First-principles data

According to HSE, Cu2ZnSiSeSTe2 [Cm] has a mean atomic volume of 23.3 Å3/atom.

At the GGA-PBEsol level, MgScGaS4 [Imma] shows a mean atomic volume of 19.8 Å3/atom.

At the SevenNet-l3i5+D3(BJ) (machine-learned potential) level, Rh4Sb3AsSe4 [R3] shows a mean atomic volume of 19.1 Å3/atom.

Experimentally, TiSe2 (P-3m1) has a volume of 21.60 Å³/atom (diffraction). At the r²SCAN level, TiSe2 [P21/c] shows a mean atomic volume of 21.0 Å3/atom.

When CdTe (F-43m) is measured, the volume is 34.01 Å³/atom (diffraction). At the GGA-PBEsol level, zinc-blende CdTe [F-43m] shows a mean atomic volume of 34.2 Å3/atom.

At the PET-MAD-S 1.6 (machine-learned potential) level, In6N2P2SbAs [P1] shows a mean atomic volume of 23.4 Å3/atom.

At the r2SCAN+D3(BJ) level, WSSe [Cm] shows a mean atomic volume of 19.3 Å3/atom.

According to PET-OMat-S (machine-learned potential), RuBiSe [P21/c] has a mean atomic volume of 21.6 Å3/atom.